Crystal; Space group; Case; Functional; Remark; Result; measured
TiSiS₄; P2, no. 3; -; DFT-PBE; -; "density 1.794 g/cm³; mean distance to the nearest neighbour 2.166 Å; lattice constant a 6.742 Å; lattice constant b 7.363 Å; lattice constant c 11.43 Å; β of the conventional cell 91.32 °"; -
NbWIr6; P-6m2; -; WC; -; theoretical band gap 0.00 eV; -
ordered W₀.₅Mo₀.₅S₂; -; nanosheet, -1.5% uniaxial strain along the shortest lattice vector; GFN1-xTB (tight binding); doubtful; hole mass (harmonic mean over directions) 1.250 m_e; -
A7 antimony; -; -; DFT-r2SCAN; -; highest zone-centre vibration of the computed cell 157.9 cm⁻¹; -
NiZnZrO4; C2; -; DFT-r2SCAN; -; largest spin moment on one atom 1.670 μB; -
ordered Na₀.₅Li₀.₅NbO₃; R3, no. 146; -; DFT-PBE; -; formation energy -2.57 eV per atom; -
NaFeTi₃O₈; Cm, no. 8; -; PBE+U; -; net magnetic moment 0.00 μB per atom; -
ordered InAl₀.₅Ga₀.₅O₃; R3, no. 146; pressurized to 6 GPa; DFT-PBEsol; -; volume 10.3 Å³ per atom; -
Pd₃Ni₅; Pm, no. 6; biaxial ε∥ = -2.4%, (001) plane; DFT-PBEsol; -; "longest distance from Pd to its first shell of neighbours 2.824 Å; strain normal to the (001) plane 2.192 %"; -
cubic perovskite strontium ferrate(IV); Pm-3m, no. 221; -; DFT-PBEsol; -; volume 10.9 Å³ per atom; -
EuBaHfTiO₆; F-43m, no. 216; -; MACE-MPA-0 (machine-learned potential); -; lowest optical phonon at the zone centre (negative if imaginary) -116.0 cm⁻¹; -
Na2ZnBr4; Pnma; -0.8% biaxial strain in the (001) plane; DFT-PBEsol; -; "lattice constant a 14.31 Å; lattice constant b 8.457 Å; lattice constant c 6.740 Å; density 3.510 g/cm³; mean distance to the nearest neighbour 2.548 Å; shortest distance from Na to its first shell of neighbours 2.904 Å"; Na2ZnBr4 (Pnma): a = 14.463, b = 8.53, c = 6.766 Å (diffraction, on the paper's own axes)
ordered Si₀.₂₅Ge₀.₇₅; P-4m2, no. 115; -; DFT (LDA); -; volume 21.9 Å³ per atom; -
zinc-blende SiGe; F-43m; -1% biaxial strain in the (001) plane; DFT-PBEsol; -; lowest optical phonon at the zone centre (negative if imaginary) 411.4 cm⁻¹; -
ordered Cd₀.₇₅Zn₀.₂₅S₀.₅Se₀.₅; R3m, no. 160; +3% biaxial strain parallel to (11-20), zero out-of-plane strain; DFT-PBEsol; -; mean electron effective mass 0.07 electron masses; -
BaMoO3; Pm-3m; on the lattice of BaPbO3; DFT-PBE; -; bulk modulus 51 GPa; -